First-principles data

Experiment gives bulk ZnO (P63mc) a band gap of 3.37 eV (powder, 10 K, photoluminescence). HSE06@PBE predicts that the body-centered tetragonal ZnO (100) surface (d_slab = 11.0 Å) has a calculated minimum direct band gap of 2.765 eV.
HSE06@PBE predicts that ordered W0.5Mo0.5Te2 (C2/m) has a calculated minimum direct band gap of 1.417 eV.
HSE06@PBE gives a (110)-cut slab of BeSnP2 (thickness ≈ 10 Å, indices referred to the ordered cell) a calculated minimum direct band gap of 1.372 eV.
hybrid DFT (HSE06) gives the La3SiI5 (010) surface (P-1) (d_slab = 8.7 Å) a calculated minimum direct band gap of 0.998 eV.
When bulk LiNbO3 (R3c) is measured, the smallest direct gap is 4.0 eV (single crystal, 298 K, direct transition). r2SCAN+D3(BJ)-ATM predicts that the LiNbO3 (001) surface (C2/c) (d_slab = 4.9 Å) has a calculated minimum direct band gap of 3.538 eV.
When CaO (Fm-3m) is measured, the smallest direct gap is 7.08 eV (assigned to Γ though others put the least direct gap at X, at an unstated temperature). DFT-PBE gives rock-salt CaO (Fm-3m) a calculated minimum direct band gap of 4.035 eV.
Measurements on GaP (wurtzite, P63mc) find a band gap of 2.13 eV (nanostructure, 4 K). HSE06@PBE gives the (10-10) surface of wurtzite GaP (P63mc) (6.7 Å film) a calculated minimum direct band gap of 2.369 eV.
PBE+D3(BJ) predicts that a two-dimensional crystal of ordered InTe0.25Se0.25S0.5 (Cm) (1 ML) has a calculated minimum direct band gap of 1.370 eV.
rev-vdW-DF2 gives a two-dimensional crystal of Ge2SbScSe5 (P3m1) (1 ML) a calculated minimum direct band gap of 0.770 eV.
HSEsol predicts that ordered Sn0.5Ge0.25Si0.25 (R3m) has a calculated minimum direct band gap of 0.478 eV.
hybrid DFT (HSE06) predicts that the MgHg2STe2 (11-20) surface (P3m1) (d_slab = 6.7 Å) has a calculated minimum direct band gap of 1.841 eV.
In the lab, GaAlO3 (alloy, R-3c) shows a band gap of 6.45 eV (film, XPS energy-loss onset). HSE06@PBE predicts that the GaAlO3 (11-20) surface (R-3) (d_slab = 7.3 Å) has a calculated minimum direct band gap of 4.071 eV.
PBE0+D4 predicts that the ordered Cd0.5Hg0.5Se0.5Te0.5 (11-20) surface (P3m1) (d_slab = 9.1 Å) has a calculated minimum direct band gap of 2.372 eV.
HSE06@PBE gives the (010) surface of MgPbS2 (Pmmn) (17.1 Å film) a calculated minimum direct band gap of 2.417 eV.
When bulk PbF2 (CaF2 type, Fm-3m) is measured, the band gap is 5.0 eV (approximate). DFT (LDA) predicts that the PbF2 (111) surface (Fm-3m) (d_slab = 3.5 Å) has a calculated minimum direct band gap of 4.244 eV.
Experimentally, SiO2 (P42/mnm) has an optical gap of 8.75 eV (single crystal, 290 K, optical absorption threshold). HSE06@PBE predicts that α-quartz SiO2 (P3121) has a calculated minimum direct band gap of 7.835 eV.
hybrid DFT (HSE06) gives a (101)-cut slab of LiMgN (thickness ~12 Å, K replacing the outermost Li atoms) a calculated minimum direct band gap of 0.435 eV.
DFT-PBE gives the PbSnSTe (11-20) surface (R3m) (d_slab = 8.8 Å) a calculated minimum direct band gap of 1.095 eV.
HSE06@PBE gives a sheet of InOBr (Pmmn) (1 layer) a calculated minimum direct band gap of 3.499 eV.
HSE06@PBE predicts that the GaNbO4 (001) surface (C2/m) (d_slab = 18.9 Å) has a calculated minimum direct band gap of 5.573 eV.
SCAN predicts that the ordered Ga0.2Al0.8P (11-20) surface (R3m) (d_slab = 3.9 Å) has a calculated minimum direct band gap of 2.563 eV.
As measured, bulk Sc2O3 (bixbyite, Ia-3) has a band gap of 6.3 eV. DFT (r2SCAN) gives the (0001) surface of Sc2O3 (P-3m1) (5.5 Å film) a calculated minimum direct band gap of 4.453 eV.
MS2 gives the ordered In0.5Al0.5As (11-20) surface (P3m1) (d_slab = 8.3 Å) a calculated minimum direct band gap of 1.773 eV.
DFT-PBEsol predicts that BiSbSTe2 (C2/m) has a calculated minimum direct band gap of 0.388 eV.
DFT-PBE gives the (11-20) surface of In4AlAs5 (R3m) (8.6 Å film) a calculated minimum direct band gap of 0.945 eV.
DFT-PBEsol predicts that the (010) surface of Sc2InN3 (Immm) (9.1 Å film) has a calculated minimum direct band gap of 1.308 eV.
DFT-PBEsol gives the Ge5Si2C (11-20) surface (P3m1) (d_slab = 3.8 Å) a calculated minimum direct band gap of 0.625 eV.
DFT-PBEsol gives the ordered Ga0.5Al0.5N (11-20) surface (P3m1) (d_slab = 7.9 Å) a calculated minimum direct band gap of 2.066 eV.
HSE06@PBE gives the ordered Mg0.8Zn0.2S (100) surface (C2/m) (d_slab = 15.9 Å) a calculated minimum direct band gap of 2.343 eV.
HSE06@PBE gives cubic SrF2 a calculated minimum direct band gap of 8.920 eV.
DFT-PBE predicts that ordered Al0.5Ga0.5As (P-4m2) has a calculated minimum direct band gap of 0.877 eV.
r2SCAN+rVV10 predicts that a two-dimensional crystal of MgPbO2 (P4mm) (2 ML) has a calculated minimum direct band gap of 2.684 eV.